First-principles data

## 2H-WS2 (space group P63/mmc), sheet, 1 layer
LDA results
IP: 5.95 eV
experimental value: WS2 (R3m): ionisation energy = 5.74 eV (film, 1 layer)

## Ti₂CN (space group R3̄m, no. 166), (112̄0) surface plane, d_slab = 7.6 Å
GGA-PBE results
mean nearest-neighbor separation: 2.060 Å
vertical distance between the film's topmost and bottommost nuclei: 6.118 Å
shortest interatomic distance: 1.998 Å

## SnSi₂CGe₂ (space group Imm2, no. 44), (100) surface plane, d_slab = 3.6 Å
GGA-PBEsol results
IP: 4.78 eV

## beta-Ge₃N₄
MACE-MPA-0 (machine-learned potential) results
enthalpy of formation: -0.11 eV atom⁻¹
experimental value: Ge3N4 (phase not stated): formation enthalpy = -65.3 kJ/mol, or -0.0967 eV/atom (298 K)

## Hf₂Te₃S₃ (space group Pm, no. 6), sheet, 3L
LDA results
remark: doubtful
work function Φ: 5.10 eV

## InAs, (110) film, around 13 Å in thickness
PBE+D2 results
IP: 4.86 eV

## Li₂TaNbO₆ (space group R3, no. 146)
GGA-PBE results
volume per atom: 11.5 Å³ per atom

## Zn3AlGaO6 (space group Pm)
GGA-PBE results
average bond length from Ga to its 5 closest atoms: 2.016 Å
average bond length from Al to its 5 closest atoms: 1.948 Å

## HfZr₂TiSi₄ (space group Pm, no. 6), point defect Mo_Zr (site 1 of 2), 1 out of 8
r²SCAN results
remark: doubtful: it includes the strain energy of another functional's geometry
substitution energy E_sub: 1.64 eV

## Hf3ZrN4 (space group P4/mmm), neutral Zr-on-Hf antisite (site 2 of 2), 32-atom cell, from the pure elements
PET-OMat-S (machine-learned potential) results
ΔEf: -0.04 eV

## Mn2P2SeS5, sheet
GGA-PBEsol results
remark: not the ground state
largest single-site spin moment (m_max): 4.112 Bohr magnetons

## Ti4Fe8SnC3 (space group Pm-3m)
r²SCAN results
volume per atom: 10.6 Å³ per atom

## GaAl₃N₄ (space group P4̄3m, no. 215)
GGA-PBEsol results
a-axis length: 4.409 Å

## GeSc₂TeS₃ (space group Imm2, no. 44)
PW91 results
remark: doubtful: it includes the strain energy of another functional's geometry
ΔH_mix relative to GeSc₂Te₄ (I4̄m2) and GeSc₂S₄ (I4̄m2): 94.09 meV/atom

## In2AlN3 (space group Cmc21), (100) surface, 10.2 Å film
PET-OMat-S (machine-learned potential) results
surface formation energy: 1.45 J/m²

## Co₂PdPt₃Ni₂ (space group Amm2, no. 38)
EAM (force field) results
bulk elastic modulus: 216 GPa

## Bi₂Te₃ (space group R3̄m, no. 166), sheet, 2L
r2SCAN+D3(BJ) results
IP: 5.11 eV
experimental value: Bi2Te3 (R-3m): ionisation energy = 5.3 eV (photoemission threshold)

## Hf2Zr3N5 (space group Immm), (010) surface, 6.8 Å film
GGA-PBEsol results
electronic density of states near the Fermi level (within about 0.2 eV): 0.348 states/eV per atom

## MnCl2 (space group Ccce)
r²SCAN results
calculated maximum bandgap in the neighbourhood of the Fermi energy: 3.770 eV
calculated energy separation between the highest filled and lowest empty states: 3.770 eV

## CsRbNi₂Cl₆ (space group P6̄m2, no. 187)
PET-OMat-S (machine-learned potential) results
volume per atom: 26.8 Å³ per atom

## Sc₂Pt₃Si₂ (space group Pbam, no. 55), (010) surface plane, d_slab = 4.3 Å
GGA-PBE results
electronic density of states near the Fermi level (within about 0.2 eV): 0.658 states/eV per atom

## In2GaAs2Sb (space group Imm2), (100) surface, 8.6 Å film
LDA results
CBM depth below vacuum: 4.22 eV

## TaSnS₄ (space group P2/m, no. 10)
LDA results
electronic density of states near the Fermi level (within about 0.2 eV): 0.398 states/eV per atom

## Y₂ScInN₄ (space group R3m, no. 160)
GGA-PBEsol results
remark: doubtful
directional harmonic mean hole mass ⟨1/mh*⟩⁻¹: 0.420 m_0

## GeBi₂Sb₂Te₇ (space group P3m1, no. 156), point defect As_Te (site 2 of 7), 1 out of 21
LDA results
remark: doubtful: it includes the strain energy of another functional's geometry
substitution energy E_sub: 0.70 eV

## ZnIn₂TeSe₃ (space group Cm, no. 8)
r²SCAN results
electron band mass: 0.14 m_0

## 1T-SnS₂, sheet, 1 monolayer
rVV10 results
calculated band-gap energy: 1.43 eV
experimental value: SnS2 (P-3m1): band gap = 2.27 eV (monolayer)

## YGaO₃ (space group R32, no. 155)
MACE-MPA-0 (machine-learned potential) results
bulk elastic modulus: 158 GPa

## HfTa2O6 (space group P-3m1)
SevenNet-0 (machine-learned potential) results
volume per atom: 10.6 Å³ per atom

## PtPdSe₄ (space group P2₁/c, no. 14), (001) surface plane, d_slab = 8.9 Å
HSE06@PBE results
calculated band-gap energy: 0.88 eV

## 4H-Ge
GGA-PBE results
volume per atom: 23.9 Å³ per atom
experimental value: Ge (Fd-3m): volume = 22.63 Å³/atom (298 K, diffraction)

## TiZrCN (space group P4/mmm, no. 123), (110) surface plane, d_slab = 9.0 Å
r²SCAN results
work function Φ: 3.04 eV